Calculated properties

PBEsol+DMFT predicts that Hf2V2CN2 (space group Imm2) (constrained to the Hf2Nb2CN2 lattice) has a largest lasting moment of a d shell in the paramagnet of 0.981 μB, a largest instantaneous moment of a d shell of 2.078 μB and a mass enhancement of the quasiparticles of 1.879.

B3PW91 gives ordered InSe0.5S0.5 (space group P2/m) a calculated band gap of 2.33 eV.

r2SCAN meta-GGA predicts that AgZn2AlSeS3 (space group Cm) has a mean electron mass of 0.20 electron masses.

DFT (PBEsol) predicts that TaIrGe (space group P-6m2) has a resistivity times mean free path, ρλ (along c) of 20.23 10⁻¹⁶ Ω m².

DFT (PBEsol) predicts that Ag2HgGeS2Se2 (space group Fmm2) has an energy of formation of -0.20 eV per atom.

SCAN gives HfPtS4 (space group P-3m1) (+2% biaxial strain parallel to (0001), zero out-of-plane strain) a calculated smallest direct gap of 1.605 eV.

HSE06 hybrid DFT predicts that ScGa2AlN4 (space group P3m1) (-4.5% biaxial strain in the (0001) plane) has a calculated smallest direct gap of 3.877 eV.

SevenNet-l3i5 (machine-learned potential) predicts that MgAs2O6 (space group C2/m) has an energy of formation of -1.44 eV per atom.

HSE06 hybrid DFT predicts that ordered Hf0.25Ti0.75P (space group Pm-3m) has a volume of 16.0 Å³ per atom.

r²SCAN+rVV10 gives TaPtCu (space group P-6m2) a volume of 14.6 Å³ per atom.

HISS predicts that Nb3VP4 (space group P3m1) (constrained to the Hf3VP4 lattice) has a density of states within about 0.2 eV of the Fermi level of 0.410 states/eV per atom.

HSE06 hybrid DFT predicts that NbPdPt (space group Imm2) (constrained to the NbCoPd lattice) (remark: doubtful) has a calculated band gap of 0.00 eV.

DFT (PBEsol) gives ordered Ta1.5Nb1.5Ir (space group Pmm2) a resistivity at 300 K of 32.4 μΩ cm.

DFT-LDA gives LiCdInSe3 (space group Cm) (+2.4% biaxial strain parallel to (001), zero out-of-plane strain) a calculated band gap of 0.95 eV.

PET-MAD-S 1.6 (machine-learned potential) gives TiPt4Al (space group Cmmm) (+2% isotropic strain within the (001) plane) a volume of 15.4 Å³ per atom.

DFT (PBEsol) gives Ta3Ir6Cu2Au (space group Immm) a density of states within about 0.4 eV of the Fermi level of 0.594 states/eV per atom, a shear modulus (Hill average) of 125.7 GPa, a Young's modulus (Hill average) of 329.9 GPa, a highest zone-centre vibration of the computed cell of 201.1 cm⁻¹, an energy of mixing from TaIr2Cu and TaIr2Au in the I4/mmm structure of 2.139 meV/atom and a Poisson's ratio (Hill average) of 0.313.

PET-OMat-S (machine-learned potential) predicts that V7Ge (space group Pm-3) (remark: without LO-TO splitting) has a top optical phonon of 300 cm⁻¹.

vdW-DF3-opt2 predicts that GaAlNAs (space group Pmn21) (on the lattice of GaAlNP) has a density of states within about 0.2 eV of the Fermi level of 0.091 states/eV per atom.

r2SCAN meta-GGA gives Mg2HgZn2Te5 (space group R3m) (+4.5% shear strain between [0001] and [11-20]) (remark: without LO-TO splitting) a top optical phonon of 283 cm⁻¹.

As measured, Pb (Fm-3m) has a band gap of 0 eV (a metal, no gap). HSE06 hybrid DFT gives hcp Pb (space group P63/mmc) (started as hcp) a calculated band gap of 0.00 eV.

PET-OMAD-S (machine-learned potential) gives ordered Sn0.5Ge0.5 (space group F-43m) a highest zone-centre vibration of the computed cell of 227.1 cm⁻¹.

SevenNet-l3i5 (machine-learned potential) predicts that Hf3ScP4 (space group P3m1) (remark: without LO-TO splitting) has a top optical phonon of 354 cm⁻¹.

DFT-LDA predicts that Pb2SnI6 (space group R-3m) has an energy of formation of -0.93 eV per atom.

r²SCAN+D3(BJ) gives Ga2H2IBr3 (space group P3m1) an energy of formation of -0.15 eV per atom.